Computed values

| Compound | Space group | System | Functional | Remark | Calculated min. direct gap [eV] | measured |
|---|---|---|---|---|---|---|
| alpha-cristobalite SiO2 | P41212 | (100) surface, 7.6 Å film | HSE06 | - | 7.383 | bulk SiO2 (P42/mnm): optical gap = 8.75 eV (single crystal, 290 K, optical absorption threshold) |
| α-quartz germanium dioxide (0001) surface | No. 152 | d_slab = 9.6 Å | HSE06@PBE | - | 5.146 | bulk GeO2 (hexagonal, quartz type, P3121): band gap = 6.6 eV |
| rutile tin dioxide (0 0 1) surface | No. 136 | d_slab = 8.0 Å | HSE06@PBE | - | 2.183 | bulk SnO2 (P42/mnm): band gap = 3.5 eV (approximate) |
| InAlPSb | R3m | - | PBEsol | doubtful: the gap is so narrow that the bands may be crossed or inverted | 0.104 | - |
| GaS (gallium(II) sulfide) | No. 166 | 2D sheet, 3-layer | vdW-DF | - | 2.130 | GaS (3-layer polytype, R-3m): band gap = 2.55 eV (film, room-temperature photoluminescence) |
| GaAl2As3 | I-4m2 | (100) surface, 8.1 Å film | revPBE | - | 1.737 | - |
| HgMgTe2 | No. 160 | - | PBEsol | - | 0.244 | - |
| Pb4S2SeTe (11-20) surface | No. 160 | d_slab = 11.0 Å | r2SCAN0 | - | 2.102 | - |
| tetragonal barium tungstate (0 0 1) surface | - | d_slab = 12.9 Å | HSE06@PBE | - | 6.273 | - |
| wurtzite indium nitride | No. 186 | - | HSE06 | - | 0.729 | band gap = 0.7 eV (wurtzite, 298 K, approximate) |
| Ruddlesden-Popper barium orthoplumbate (0 0 1) surface | No. 139 | d_slab = 20.1 Å | PBE | - | 1.258 | - |
| zinc-blende mercury selenide (1 1 0) surface | No. 216 | d_slab = 13.1 Å | r2SCAN+D3(BJ) | - | 0.449 | bulk HgSe (F-43m): band gap = 0.0 eV (zero-gap material) |
| zinc-blende SiGe (1 1 0) surface | - | slab thickness 3.9 Å, H-passivated | PBE | - | 2.269 | - |
| AlGaO3 (11-20) surface | No. 161 | d_slab = 4.9 Å | HSE06@PBE | - | 3.709 | AlGaO3 (alloy, R-3c): band gap = 6.45 eV (film, XPS energy-loss onset) |
| Al2GaN2As (1 0 0) surface | No. 4 | d_slab = 10.3 Å | HSE06@PBE | - | 2.723 | - |
| TlF-I | P4/nmm | sheet, 1 layer | HSE06@PBE | - | 4.618 | - |